VW7N8 (P3m1); DFT (r2SCAN); near-Fermi-level density of states (DOS, window half-width ≈ 0.4 eV) 0.417 states/eV per atom
Pd6Ge2Si (P-62m), P-62m configuration, 42% heteroatomic pairs; DFT (PBEsol); near-Fermi-level density of states (DOS, window half-width ≈ 0.4 eV) 0.232 states/eV per atom
Ge2Sn5C5 (P3m1), at 1 GPa; optB88-vdW; near-Fermi-level density of states (DOS, window half-width ≈ 0.4 eV) 0.288 states/eV per atom
Ta5NbN6 (Imm2), biaxially strained by +0.8% in the (001) plane; DFT (PBE); near-Fermi-level density of states (DOS, window half-width ≈ 0.4 eV) 0.122 states/eV per atom; E(ε) − E(0) 2.740 meV/atom; mean in-plane stress σ_∥ (positive = tensile) 4.804 GPa
LiCuTi4S8 (F-43m), uniaxially strained by +2% along [111], zero transverse strain; DFT (r2SCAN) (remark: doubtful); near-Fermi-level density of states (DOS, window half-width ≈ 0.4 eV) 0.486 states/eV per atom
Co2Al13Cd (Amm2), biaxially strained by -0.5% in the (001) plane; DFT (PBE); near-Fermi-level density of states (DOS, window half-width ≈ 0.4 eV) 0.410 states/eV per atom; E(ε) − E(0) 0.362 meV/atom; mean in-plane stress σ_∥ (positive = tensile) -0.757 GPa
Ti3VO8 (P2/m); DFT (r2SCAN); near-Fermi-level density of states (DOS, window half-width ≈ 0.4 eV) 0.173 states/eV per atom; near-E_F spin polarization 99.05 %; maximum local spin moment 0.841 Bohr magnetons
NbMoS4 (Pmma), at 2 GPa; DFT (PBEsol) (remark: doubtful); near-Fermi-level density of states (DOS, window half-width ≈ 0.4 eV) 0.463 states/eV per atom
Ti5V2C2N5 (R3m); DFT (PBE); near-Fermi-level density of states (DOS, window half-width ≈ 0.4 eV) 0.457 states/eV per atom
W2TiSnS8 (P-6m2); DFT-LDA; near-Fermi-level density of states (DOS, window half-width ≈ 0.4 eV) 0.230 states/eV per atom
Mn6PtNi5 (P2/m), -1.2% biaxial strain in the (010) plane; DFT (PBE); near-Fermi-level density of states (DOS, window half-width ≈ 0.4 eV) 0.685 states/eV per atom; near-E_F spin polarization -37.48 %; maximum local spin moment 3.616 Bohr magnetons; E(ε) − E(0) 1.366 meV/atom; mean in-plane stress σ_∥ (positive = tensile) -1.047 GPa
lacunar spinel V4GaS8 (F-43m); DFT (PBE) (remark: doubtful: the average over energy may be far from the value at the Fermi level itself, and can even change the other way); near-Fermi-level density of states (DOS, window half-width ≈ 0.4 eV) 0.405 states/eV per atom; near-E_F spin polarization -27.24 %
W2TiRuO8 (Pm), +1.5% biaxial strain in the (001) plane, other dimensions held; DFT (PBE); near-Fermi-level density of states (DOS, window half-width ≈ 0.4 eV) 0.441 states/eV per atom; E(ε) − E(0) 7.154 meV/atom; mean in-plane stress σ_∥ (positive = tensile) 6.516 GPa
MgAg6P4 (P-6m2); DFT (r2SCAN); near-Fermi-level density of states (DOS, window half-width ≈ 0.4 eV) 0.307 states/eV per atom
beta-Fe2PO5, biaxially strained by -2% in the (001) plane; DFT (PBEsol); near-Fermi-level density of states (DOS, window half-width ≈ 0.4 eV) 0.263 states/eV per atom; maximum local spin moment 3.682 Bohr magnetons; E(ε) − E(0) 8.812 meV/atom; mean in-plane stress σ_∥ (positive = tensile) -6.402 GPa; vs observed: unstrained Fe2PO5 (Pnma): ordered moment = 4.22 μB (for Fe, the larger of two iron sites, at 12.1 K)
Hg4Cr2As3I3 (Pm), spins alternating (010) planes; DFT (PBEsol); near-Fermi-level density of states (DOS, window half-width ≈ 0.4 eV) 0.334 states/eV per atom; near-E_F spin polarization 1.49 %; maximum local spin moment 3.779 Bohr magnetons; energy difference ΔE relative to the ferromagnetically initialised solution 106.6 meV per Cr atom